Simulation summary

DFT (r2SCAN) run on Ca1 O5 Sr4 (#87) finished: atomic volume = 16.5 Å3/atom
DFT (r2SCAN) run on ReAl12 (Im-3) finished: atomic volume = 16.1 Å3/atom
r2SCAN+rVV10 run on Ni4 Sn2 Sr1 (#140) finished: atomic volume = 16.7 Å3/atom
r2SCAN+U run on B1 Fe1 O4 Pb1 (#62) finished: atomic volume = 12.7 Å3/atom [measured: volume = 12.39 Å³/atom (293 K, diffraction)]
r2SCAN+rVV10 run on Ag1 Cu1 Te3 Zr1 (#12) finished: atomic volume = 26.6 Å3/atom
DFT (r2SCAN) run on Rh2 Sn1 V1 (#139) finished: atomic volume = 15.2 Å3/atom [measured: volume = 15.04 Å³/atom (diffraction)]
DFT (r2SCAN) run on As1 Bi5 Sr8 (#82) finished: atomic volume = 36.3 Å3/atom
DFT (r2SCAN) run on Ho2 Rh3 Sn5 (#36) finished: atomic volume = 20.8 Å3/atom
PBE0 run on yttrium orthovanadate (#141) finished: atomic volume = 13.2 Å3/atom [measured: volume = 13.28 Å³/atom (diffraction)]
DFT (r2SCAN) run on MgHgF4 (P21/c) finished: atomic volume = 12.5 Å3/atom
DFT (r2SCAN) run on As7 Ba2 Pd12 (#147) finished: atomic volume = 18.0 Å3/atom
DFT (r2SCAN) run on Ag1 Cu4 Zr1 (#216) finished: atomic volume = 13.9 Å3/atom
vdW-DF-cx run on Li4 Pd3 (#166) finished: atomic volume = 13.4 Å3/atom
r2SCAN+rVV10 run on Ba2 Cd1 S3 (#62) finished: atomic volume = 27.9 Å3/atom [measured: volume = 27.77 Å³/atom (diffraction)]
hybrid DFT (HSE06) run on Ga2 Mg1 Te4 (#82) finished: atomic volume = 32.7 Å3/atom
r2SCAN+rVV10 run on As1 Bi1 In2 (#122) finished: atomic volume = 32.6 Å3/atom